Simulation summary

| Formula | Symmetry | System | experiment | Method | Remark | Result |
|---|---|---|---|---|---|---|
| Cs2U2O7 | C2/m | - | - | r²SCAN | - | computed widest DOS gap near the Fermi level E<sub>F</sub> 1.932 eV; computed electronic gap between occupied and empty levels 1.932 eV |
| AgF<sub>6</sub>V | R-3 | neutral vacant vanadium site (Va<sub>V</sub>), supercell of 32 atoms | - | HSE06 | - | computed widest DOS gap near the Fermi level E<sub>F</sub> 0.661 eV; computed electronic gap between occupied and empty levels 0.000 eV; total magnetic moment per cell 1 Bohr magnetons; highest spin magnetic moment among all atomic sites 0.154 Bohr magnetons |
| magnesium metasilicate post-perovskite | - | Pt on the Si site (PtSi), 16.7% Pt doping | undoped MgSiO3 (enstatite, Pbca): band gap = 8.8 eV (300 K, normal-incidence specular reflectance) | HSE06 | - | computed widest DOS gap near the Fermi level E<sub>F</sub> 4.369 eV; computed electronic gap between occupied and empty levels 4.369 eV |
| O<sub>6</sub>SbScZn<sub>2</sub> | R3 | neutral native O interstitial (O<sub>i</sub>), supercell of 40 atoms | - | HSE06 | - | computed widest DOS gap near the Fermi level E<sub>F</sub> 4.238 eV; computed electronic gap between occupied and empty levels 4.238 eV |
| gurimite (barium orthovanadate) | - | Cr on the vanadium site (Cr<sub>V</sub>), 1-in-4 replacement | undoped Ba3V2O8 (R-3m): band gap = 3.57 eV (powder, UV-vis diffuse reflectance) | HSE06 | doubtful: the run may have ended in a false, metastable or unconverged electronic or spin state | computed widest DOS gap near the Fermi level E<sub>F</sub> 2.153 eV; computed electronic gap between occupied and empty levels 0.931 eV |
| KScSe<sub>2</sub> | R-3m | neutral interstitial H atom (H<sub>i</sub>), supercell of 28 atoms | - | r²SCAN | - | computed widest DOS gap near the Fermi level E<sub>F</sub> 1.710 eV; computed electronic gap between occupied and empty levels 0.000 eV |
| scheelite hafnium germanate | - | Cu on the Hf site (CuHf), 1-in-8 replacement | - | RS-DDH | doubtful: the run may have ended in a false, metastable or unconverged electronic or spin state | computed widest DOS gap near the Fermi level E<sub>F</sub> 3.725 eV; computed electronic gap between occupied and empty levels 0.483 eV; total magnetic moment per cell 1 Bohr magnetons; highest spin magnetic moment among all atomic sites 1.085 Bohr magnetons |
| CdHgSSe | Pm | Sb on the Cd site (SbCd) (site 1 of 2), 1-in-8 replacement | - | HSE06 | - | computed widest DOS gap near the Fermi level E<sub>F</sub> 0.633 eV; computed electronic gap between occupied and empty levels 0.000 eV |
| 6H-SiC | P63mc | Mo substituting for Si (site 3 of 3), 1 in 24 | undoped SiC (6H, P63mc): band gap = 2.86 eV (300 K) | HISS | doubtful | computed widest DOS gap near the Fermi level E<sub>F</sub> 1.904 eV |
| delafossite CuInO2 | R-3m | - | - | mBJ | - | computed widest DOS gap near the Fermi level E<sub>F</sub> 0.662 eV; computed electronic gap between occupied and empty levels 0.662 eV |
| ordered chalcopyrite zinc tin phosphide | - | - | band gap = 1.45 eV (298 K) | evGW@r2SCAN | - | computed widest DOS gap near the Fermi level E<sub>F</sub> 1.583 eV; computed electronic gap between occupied and empty levels 1.583 eV |
| As<sub>2</sub>GaIn<sub>2</sub>Sb | Pmm2 | Al on the Ga site (AlGa) (next to 4 As), 1-in-4 replacement | - | HSE12 | - | computed widest DOS gap near the Fermi level E<sub>F</sub> 0.584 eV; computed electronic gap between occupied and empty levels 0.584 eV |
| orthorhombic lanthanum manganite | - | - | band gap = 1.5 eV (Jahn-Teller distorted perovskite, single crystal, reflectance with Kramers-Kronig analysis) | optPBE-vdW | - | computed widest DOS gap near the Fermi level E<sub>F</sub> 0.277 eV; computed electronic gap between occupied and empty levels 0.000 eV |
| Cd<sub>5</sub>Se<sub>8</sub>Zn<sub>3</sub> | P3m1 | neutral vacant Se site (VSe) (site 1 of 8), supercell of 48 atoms | - | HSEsol | - | computed widest DOS gap near the Fermi level E<sub>F</sub> 1.493 eV; computed electronic gap between occupied and empty levels 1.493 eV |
| AlGa<sub>2</sub>InSb<sub>4</sub> | I-42m | - | - | HSE06 | - | computed widest DOS gap near the Fermi level E<sub>F</sub> 0.825 eV; computed electronic gap between occupied and empty levels 0.825 eV |
| AgCd2InSe4 | I-42m | - | - | revPBE0 | - | computed widest DOS gap near the Fermi level E<sub>F</sub> 1.874 eV; computed electronic gap between occupied and empty levels 1.874 eV |
| BaCuPS<sub>4</sub> | I-4 | Ni on the Cu site (NiCu), 1-in-4 replacement | - | HSE06 | - | computed widest DOS gap near the Fermi level E<sub>F</sub> 3.079 eV; computed electronic gap between occupied and empty levels 3.079 eV; total magnetic moment per cell 1 Bohr magnetons; highest spin magnetic moment among all atomic sites 0.904 Bohr magnetons |
| stannite Cu2HgGeS4 | I-42m | P substituting for Ge, 1 in 4 | undoped Cu2HgGeS4 (high-temperature orthorhombic, Pmn21): band gap = 1.6 eV | r2SCAN+D3(BJ)-ATM | - | computed widest DOS gap near the Fermi level E<sub>F</sub> 0.273 eV; computed electronic gap between occupied and empty levels 0.000 eV |
| Gd2SCl4 | C2/c | neutral S-on-Cl antisite (next to 2 Gd), 28-atom cell | - | HISS | - | computed widest DOS gap near the Fermi level E<sub>F</sub> 2.451 eV; computed electronic gap between occupied and empty levels 2.265 eV; total magnetic moment per cell 57 Bohr magnetons; highest spin magnetic moment among all atomic sites 7.008 Bohr magnetons |
| S<sub>3</sub>SeSn<sub>2</sub> | Cm | As on the S site (AsS) (site 3 of 3), 5.56% As doping | - | rev-vdW-DF2 | doubtful: the moment doesn't fit the electron count, so bands are partly filled on this k-mesh | computed widest DOS gap near the Fermi level E<sub>F</sub> 0.342 eV; computed electronic gap between occupied and empty levels 0.000 eV |
| Cl<sub>2</sub>H<sub>12</sub>O<sub>6</sub>Sr | P321 | Te on the Cl site (TeCl), 1-in-4 replacement | - | HSE06 | - | computed widest DOS gap near the Fermi level E<sub>F</sub> 2.670 eV; computed electronic gap between occupied and empty levels 1.718 eV; total magnetic moment per cell 1 Bohr magnetons; highest spin magnetic moment among all atomic sites 0.418 Bohr magnetons |
| In3GaAs2Sb2 | C2 | - | - | HSE06 | - | computed widest DOS gap near the Fermi level E<sub>F</sub> 0.376 eV; computed electronic gap between occupied and empty levels 0.376 eV |
| Bi<sub>3</sub>SbSc<sub>2</sub>Te<sub>9</sub> | P1 | - | - | HSE06+D3(BJ) | - | computed widest DOS gap near the Fermi level E<sub>F</sub> 1.351 eV; computed electronic gap between occupied and empty levels 1.351 eV |
| F<sub>17</sub>La<sub>3</sub>Na<sub>3</sub>OSr<sub>3</sub> | P1 | - | - | HSE06 | - | computed widest DOS gap near the Fermi level E<sub>F</sub> 4.051 eV; computed electronic gap between occupied and empty levels 3.732 eV; highest spin magnetic moment among all atomic sites 0.911 Bohr magnetons |